Computed values

C10H24N2NiO6 in C2, at 3 GPa
functional: optB86b-vdW+U
maximum local spin moment: 1.791 Bohr magnetons

monoclinic Tl₂RuCl₂Br₄ in C2/m, #12
functional: r2SCAN
maximum local spin moment: 1.510 Bohr magnetons
density of states within about 0.2 eV of the Fermi energy: 0.179 states/eV per atom
spin polarisation in the vicinity of the Fermi level: -99.77 %

tetragonal SrMnBi₂ in I-4m2, #119, at 1.5 GPa
functional: rVV10
maximum local spin moment: 3.603 Bohr magnetons
experiment: SrMnBi2 (I4/mmm) at ambient pressure: ordered moment 3.75 μB (single crystal, for Mn, 10 K, single-crystal neutron diffraction)

TiVPtS6 in Cm, -3% biaxial strain in the (010) plane, other dimensions held
functional: r2SCAN+rVV10
maximum local spin moment: 1.165 Bohr magnetons

tetragonal Rb₃MnO₄ in I-42m, #121
functional: DD-RSH-CAM
maximum local spin moment: 2.647 Bohr magnetons

tetragonal Rb₂MnBr₄ in I4/mmm, #139
functional: LDA
remark: not the ground state
maximum local spin moment: 4.218 Bohr magnetons
magnetocrystalline anisotropy energy (positive for an easy axis): -0.016 meV per atom
E_MCA/V (easy axis positive): -0.081 MJ/m³
orbital contribution to the magnetic moment of the most magnetic element: 0.016 Bohr magnetons

tetragonal Rb₂MgMnF₆ in P4/mmm, #123, +1.5% biaxial strain in the (001) plane, other dimensions held
functional: DSH
remark: not the ground state
maximum local spin moment: 4.727 Bohr magnetons

orthorhombic Mg₂MnPN₄ in Fmm2, #42
functional: vdW-DF-C09
maximum local spin moment: 3.458 Bohr magnetons

defect chalcopyrite CoGa₂S₄, spins parallel
functional: PBEsol+U
maximum local spin moment: 2.332 Bohr magnetons

tetragonal BaLaMnRuO₆ in I-4, #82
functional: mBEEF
maximum local spin moment: 3.676 Bohr magnetons

trirutile Ta₂VO₆, +2% biaxial strain in the (100) plane
functional: LDA+U
remark: not the ground state
maximum local spin moment: 2.545 Bohr magnetons

orthorhombic Ba₂VO₃H in Immm, #71, at 6 GPa
functional: PBEsol
remark: doubtful: it relaxed to a cell whose proportions differ from the given one's by over 8%
maximum local spin moment: 1.216 Bohr magnetons

CoZrO3 in R-3
functional: HSE06
maximum local spin moment: 2.704 Bohr magnetons

orthorhombic ErSeBr in Pmmn, #59
functional: LDA
remark: not the ground state
maximum local spin moment: 2.633 Bohr magnetons

rhombohedral Y₆IrO₁₂ in R-3, #148, +4.5% uniaxial strain along [0001]
functional: LAK
maximum local spin moment: 1.811 Bohr magnetons

monoclinic Sr₄CrFeO₆ in C2/m, #12, +1.6% uniaxial strain along [001]
functional: vdW-DF2
maximum local spin moment: 3.257 Bohr magnetons

tetragonal Na₃CrO₄ in I-42m, #121
functional: LDA+U
maximum local spin moment: 1.027 Bohr magnetons

SrNiF4 in Cmcm, on the lattice of SrHgF4
functional: HSE06
maximum local spin moment: 1.845 Bohr magnetons

rhombohedral SrFeBi₂O₆ in R3, #146, +3% uniaxial strain along [0001]
functional: MS1
maximum local spin moment: 4.047 Bohr magnetons

LuNi₂ Laves phase in Fd-3m, #227, on the lattice of PuNi2
functional: AM05
maximum local spin moment: 0.000 Bohr magnetons

monoclinic MnPdSeS₃ in Cm, #8, on the lattice of MnNiSeS3
functional: HSE06
maximum local spin moment: 3.368 Bohr magnetons

tetragonal UNCl in P4/nmm, #129, +3% uniaxial strain along [001]
functional: HISS
maximum local spin moment: 1.589 Bohr magnetons

tetragonal CsRb₂MnO₄ in I-42m, #121, at 1.5 GPa
functional: LDA
maximum local spin moment: 1.526 Bohr magnetons

tetragonal Bi₂RuFeO₆ in P4/mmm, #123, at 20 GPa
functional: HSE12s
remark: doubtful: the run may have ended in a false, metastable or unconverged electronic or spin state
maximum local spin moment: 3.411 Bohr magnetons